Computed values

TaTiCo6Al4 (Pmm2), -1% biaxial strain in the (001) plane by PBE → a-axis length 2.919 Å, lattice parameter b 5.762 Å, c 8.823 Å, density 7.725 g/cm³, ⟨dNN⟩ 2.512 Å, minimum distance from Ta to its nearest neighbors 2.531 Å
ZrTa2N3 (C2/m), at 10 GPa by PET-MAD-S 1.6 (machine-learned potential) → average volume per atom 10.7 A^3/atom
TiTaW2 (P-3m1), ε_[11-20] = +2%, uniaxial by PBEsol → DOS within ~0.4 eV of EF 1.001 states/eV per atom, elastic strain energy 3.744 meV per atom, stress along the uniaxial loading direction (positive for tension) 3.824 GPa
SbTaO4 (Pmn21) by SevenNet-l3i5 (machine-learned potential) → average volume per atom 14.5 A^3/atom; vs measured: SbTaO4 (Pnna): volume 13.37 Å³/atom (diffraction)
TaW2MoSe8 (Pmm2) by GFN1-xTB (tight binding) → average volume per atom 18.8 A^3/atom
GaAl2SbAs2 (I-4m2), at 2 GPa by HSE06@PBE → theoretical E_gap 1.67 eV
TaSi2CGe2 (Imm2) by PBE → formation energy per atom 0.29 eV atom⁻¹
FeMn2CSn (P4/mmm), +3% uniaxial strain along [100], other dimensions held by PBEsol → DOS within ~0.2 eV of EF 0.879 states/eV per atom, DOS spin polarization near EF -21.69 %, largest local spin magnetic moment μ_spin 1.725 μB